Computed values

1. CrIr2Zn (space group P4/mmm), (110) surface, 5.8 Å film: PBEsol (remark: doubtful) theoretical band gap 0.00 eV
2. tetragonal Zr2Pt2GaBi (space group I-42d, no. 122), (110) surface, 6.7 Å film: r2SCAN+rVV10 theoretical band gap 0.00 eV
3. MgZr2, slab model of the (10-11) surface, about 14 Å thick, with Ca for the outermost Mg: HSE06 theoretical band gap 0.00 eV
4. monoclinic Li2TaO3 (space group C2/m, no. 12): HSE06 theoretical band gap 1.50 eV
5. HfCu4Zn4 (space group I4/mmm), (100) surface, 12.6 Å film: HSE06 theoretical band gap 0.00 eV
6. Lu2S2Te (space group Immm): HSE06 theoretical band gap 2.47 eV
7. Ag7Cu2 (space group C2/m): r2SCAN+SOC theoretical band gap 0.00 eV
8. orthorhombic CaAg2GeF8 (space group Cmmm, no. 65), (010) surface, 11.4 Å film: HSE06 theoretical band gap 3.93 eV
9. Sr3V2O8 (space group R-3m): PBEsol theoretical band gap 3.65 eV [observed: band gap 3.45 eV (powder, 295 K, UV-visible diffuse reflectance)]
10. SrHgO2, slab model of the (11-20) surface, about 12 Å thick, with Cd for the outermost Hg: HSE06 theoretical band gap 3.53 eV
11. monoclinic MnRuRh2Ga2 (space group Cm, no. 8): HSE12s theoretical band gap 0.00 eV
12. tetragonal LaZrSi (space group P4/nmm, no. 129): AM05 theoretical band gap 0.00 eV
13. tetragonal Fe2Al (space group I41/amd, no. 141), (001) surface, 5.6 Å film: PBEsol+DMFT theoretical band gap 0.00 eV
14. tetragonal V2Se (space group P4/nmm, no. 129), two-dimensional (2D) nanosheet, 1 layer: r2SCAN+D3(BJ) theoretical band gap 0.00 eV
15. tetragonal PdAuIn2 (space group P4/mmm, no. 123), (110) surface, 9.4 Å film: BEEF-vdW theoretical band gap 0.00 eV
16. orthorhombic Ti3Sn (space group Cmcm, no. 63), (010) surface, 10.4 Å film: r2SCAN theoretical band gap 0.00 eV
17. rhombohedral Sc2GeS (space group R-3m, no. 166), (10-10) surface, 6.4 Å film: HISS+SOC theoretical band gap 0.00 eV
18. orthorhombic IrAsTe (space group Pca21, no. 29), (010) surface, 12.3 Å film: HSE06 theoretical band gap 1.09 eV
19. TiCrCl6, sheet: HSE06 theoretical band gap 2.50 eV
20. tetragonal SrPdMnGe2 (space group I-4m2, no. 119), (100) surface, 6.4 Å film: HISS theoretical band gap 0.00 eV
21. orthorhombic Co2Ni3As2 (space group Ibam, no. 72), (110) surface, 10.0 Å film: HSE06 theoretical band gap 0.00 eV
22. orthorhombic CsRbTlSb (space group Imm2, no. 44), (100) surface, 9.2 Å film: HISS theoretical band gap 0.86 eV
23. hexagonal HfTi2Te3 (space group P-62c, no. 190): HSE06 theoretical band gap 0.00 eV
24. monoclinic MgHf2S4 (space group C2/m, no. 12), (001) surface, 11.0 Å film: HSE12s theoretical band gap 0.00 eV
25. tetragonal HfTi3Cu2 (space group P4mm, no. 99): HISS theoretical band gap 0.00 eV
26. orthorhombic Ti3VC3 (space group Cmcm, no. 63), (001) surface, 8.6 Å film: PBEsol theoretical band gap 0.00 eV
27. orthorhombic ZrSnTe4 (space group Cmc21, no. 36), two-dimensional (2D) nanosheet, 2 layers: HSE12 theoretical band gap 1.10 eV
28. tetragonal CaWO4 (space group I41/a, no. 88): r2SCAN theoretical band gap 4.49 eV
29. triclinic Ba4SbAs3 (space group P1, no. 1): HSE06 theoretical band gap 0.37 eV
30. KLi2Sb, slab model of the (010) surface, about 14 Å thick (on the ordered crystal's own axes), with In for the outermost Li: HSE06 theoretical band gap 1.03 eV
31. tetragonal Ti4WGe3 (space group I4/mcm, no. 140), (101) surface, 9.0 Å film: r2SCAN theoretical band gap 0.00 eV
32. RbCaCl3 (space group R3c): r2SCAN theoretical band gap 5.99 eV